| compound | symmetry | system | theory | result | experimental value |
|---|---|---|---|---|---|
| Ga16Co7Cr | P4/mmm, tetragonal | - | r²SCAN | shear modulus μ 63 GPa; modulus of elasticity 160 GPa | - |
| Ta3GaN6 | P21/m, monoclinic | - | r²SCAN | magnetic moment per atom 0.0 μB per atom | - |
| Fe2CuGeC2O4F12 | Pmna, orthorhombic | - | HSE | calculated smallest valence-to-conduction band separation at the same k-point 4.72 eV | - |
| Li2Hf4V3N9 | C2/m | - | r²SCAN | highest magnetic moment on any atom 1.17 μ_B; saturation magnetisation μ_0M_s 0.00 T | - |
| BeLu2O4 | I-42d, tetragonal | - | r²SCAN | magnetic moment per atom 0.0 μB per atom | - |
| LaFe4Si2 | R-3m | - | r²SCAN | highest magnetic moment on any atom 2.55 μ_B; saturation magnetisation μ_0M_s 0.96 T; abs((N_↑ − N_↓)/(N_↑ + N_↓)) at E_F 12 %; energy of the lowest non-ferromagnetic order relative to the ferromagnetic state 12 meV per magnetic atom | - |
| Mn3Al2Si4 | Cmcm | - | r²SCAN | mean atomic volume 13 Å³/atom | - |
| Cu2PdSb2 | P63/mmc, hexagonal | - | GGA-PBEsol | crystallographic density D_x 8.84 g/cm3; DOS at E_F 0.34 per eV per atom | - |
| P4Se2S8 | I41/amd, tetragonal | - | r²SCAN | crystallographic density D_x 2.13 g/cm3; formation energy ΔE_cp relative to the most competing phases 10 meV/atom; cohesive energy E_c 3.20 eV/atom | - |
| Cs4SiBr3 | I-43m, cubic | - | HSE | calculated smallest valence-to-conduction band separation at the same k-point 2.16 eV | - |
| FeO | C2/c | - | r2SCAN+U | crystallographic density D_x 5.67 g/cm3; formation energy ΔE_cp relative to the most competing phases 93 meV/atom | FeO (wuestite, Fm-3m): density 6 g/cm³ |
| Cu4O | Pmmm, orthorhombic | - | r²SCAN | calculated E_gap 0.0 eV | - |
| Fe12Bi11NaK4O38 | I-4m2, tetragonal | - | HSE | calculated smallest valence-to-conduction band separation at the same k-point 2.46 eV | - |
| SnCa2S4 | P21/m, monoclinic | - | r²SCAN | shear modulus μ 26 GPa; modulus of elasticity 68 GPa | - |
| Hf2TaO4H4 | P21/m | - | r²SCAN | enthalpy of formation -1.9 eV/atom | - |
| AuPtAgO2 | C2/m, monoclinic | - | r²SCAN | enthalpy of formation -0.4 eV/atom | - |
| Ta | P6/mmm, hexagonal | - | r²SCAN | mean atomic volume 19 Å³/atom | Ta (P-421m): volume 18.34 Å³/atom (diffraction) |
| AuCuPd4Ni2 | P4/mmm, tetragonal | - | r²SCAN | mean atomic volume 14 Å³/atom | - |
| Ni4NaO8 | C2/m, monoclinic | (001) surface plane | r²SCAN | WF 6.0 eV | - |
| HgMg3O4 | Pmn21, orthorhombic | - | HSE | calculated smallest valence-to-conduction band separation at the same k-point 2.66 eV; calculated E_g^SOC 2.54 eV | - |
| Ca2CN2Cl2 | C2/m, monoclinic | - | r²SCAN | magnetic moment per atom 0.0 μB per atom | - |
| Au4Cu2La | Pnma, orthorhombic | - | r²SCAN | crystallographic density D_x 13.64 g/cm3; formation energy ΔE_cp relative to the most competing phases 18 meV/atom; cohesive energy E_c 4.09 eV/atom; DOS at E_F 0.41 per eV per atom | - |
| VZrGe2 | Immm, orthorhombic | - | r²SCAN | mean atomic volume 17 Å³/atom | - |
| ZnBaO | Cmcm, orthorhombic | - | r²SCAN | enthalpy of formation -1.8 eV/atom | - |